{"compound": "hexagonal NbMoPt6", "space_group": "P-6m2", "system": "+2% uniaxial strain along [0001]", "method": "optB88-vdW", "computed band gap [eV]": 0.0}
{"compound": "ordered Hf0.5Zr0.5O2", "system": "ultrathin sheet, +2% uniaxial strain in its plane, at right angles to a shortest lattice vector, other dimensions held", "method": "HSE06@PBE", "computed band gap [eV]": 6.4}
{"compound": "GeSi3", "space_group": "Cmcm", "method": "GLLB-SC", "computed band gap [eV]": 0.8}
{"compound": "rutile stannic oxide", "space_group": "P42/mnm", "method": "DFT-HSE06", "computed band gap [eV]": 2.8, "observed": "band gap = 3.6 eV (n-type)"}
{"compound": "orthorhombic ordered TaW0.5Mo0.5S4", "space_group": "Pmm2", "system": "-3% biaxial strain in the (010) plane", "method": "r²SCAN+rVV10", "computed band gap [eV]": 0.0}
{"compound": "triclinic CdSnSiGeO7", "space_group": "P1", "system": "-2.4% uniaxial strain along [010]", "method": "BLYP", "computed band gap [eV]": 2.4}
{"compound": "tetragonal In3O4Br", "space_group": "P4/mmm", "system": "at 8 GPa", "method": "DFT-PBEsol", "computed band gap [eV]": 0.0}
{"compound": "trigonal ordered Ge0.5Si0.5C", "space_group": "P3m1", "method": "DFT-PBE", "computed band gap [eV]": 2.5}
{"compound": "tetragonal KNaFeF4", "space_group": "I4mm", "system": "at 9 GPa", "method": "PBE0", "computed band gap [eV]": 4.3}
{"compound": "CsH2PO4", "space_group": "P21/m", "system": "+1.5% biaxial strain in the (001) plane, other dimensions held", "method": "DFT-PBE", "computed band gap [eV]": 5.0}
{"compound": "CsPbCl2Br", "space_group": "P4/mmm", "system": "-3% uniaxial strain along [100], other dimensions held", "method": "GW (G₀W₀@PBE)", "computed band gap [eV]": 2.4, "observed": "unstrained CsPbCl2Br (alloy, Pnma): band gap = 2.88 eV"}
{"compound": "anatase (titania)", "system": "+2% uniaxial strain along [001], other dimensions held", "method": "GW (G₀W₀@PBE)", "computed band gap [eV]": 3.7, "observed": "unstrained TiO2 (anatase, I41/amd): band gap = 3.28 eV (commercial powder, 9 m2/g)"}